According to r²SCAN, BiCuIO6 (C2/c) has a size of the spin moment per copper atom with spin-orbit interaction included of 0.68 Bohr magnetons.
According to r²SCAN, LaFe2Ge2 (I4/mmm) has a computed energy gap of 0.00 eV. Experimentally, it has a band gap of 0 eV (a metal, no gap).
At the r²SCAN+rVV10 level, Li3Pb2USe6 (C2/m) shows an electron density-of-states effective mass of 14 m_0, an effective conduction band density of states (300 K) of 1.3e+21 cm⁻³, a gap to the next-higher conduction band in the same spin channel of 0.00 eV, an effective hole mass of 0.54 m_0, a valence band DOS mass of 0.70 m_0 and an effective DOS N_v (T = 300 K) of 1.5e+19 cm⁻³.
At the r²SCAN shifted to the HSE06 gap level, Ca2Cu3O5 (Cmmm) shows a refractive index n along [100] at λ = 589 nm of 3.13, a refractive index along the b axis at 589 nm of 2.68 and a n_c(589 nm) of 1.93.
According to r²SCAN with spin–orbit coupling, RbTl2IF2 (P2_1/m) has a spin splitting of the valence band of 0.00 meV, a valence-band spin-splitting coefficient α of 0.00 eV Å, a CB spin splitting of 0.00 meV and a conduction-band spin-splitting constant α of 0.00 eV Å.
At the r²SCAN level, BaRhIn (P2_1/c) shows a principal component of the electric field gradient at the barium site of -3.66 ×10²¹ V/m², a barium electric field gradient (EFG) asymmetry parameter of 0.85, a magnitude of e²qQ/h at the Ba site of 20.9 MHz, a highest nuclear quadrupole resonance frequency of barium of 11.7 MHz, a principal component of the electric field gradient at the rhodium site of 7.48 ×10²¹ V/m² and a rhodium electric field gradient (EFG) asymmetry parameter of 0.88.
According to r²SCAN, Ca7Tl2PbN2 (Cmmm) has a (ρλ)_max (worst transport axis) of 64.5 ×10⁻¹⁶ Ω m².
At the r²SCAN+rVV10 shifted to the HSE06 gap level, KPrS2 (R-3m) (remark: 4f levels left out) shows a direct-transition absorption onset at α = 1 × 10⁴ cm⁻¹ of 3.61 eV, a computed blueshift of the absorption onset from the bandgap of 0.49 eV, a direct-transition absorption onset at α = 10 × 10⁴ cm⁻¹ of 3.71 eV, a direct-transition absorption coefficient α(589 nm) of 0.00 per μm and an ideal PCE at 0.5 μm absorber thickness (direct transitions only) of 0.7 %.
At the HSE06 level, RbCo(SO4)2 (C2/m) shows a computed min. direct gap of 2.52 eV.
According to r²SCAN, CaRh6Si4 (P-6m2) (remark: metallic, and in good metals electrons carry most of the heat) has a Pugh's ductility index (B/G) of 2.22, a P-wave velocity V_P of 6.40 km s⁻¹, a v_t of 3.40 km s⁻¹, a v_m of 3.80 km s⁻¹, a θ_D of 465 K and a minimum lattice thermal conductivity of 1.2 W m⁻¹ K⁻¹.
According to r²SCAN+rVV10, K2Y2PuS6 (C2/m) has a μ_0M_s of 0.15 T.
At the r²SCAN+rVV10 level, C35H30BrFN4O4 (P1) shows a volume of 10.1 A^3/atom.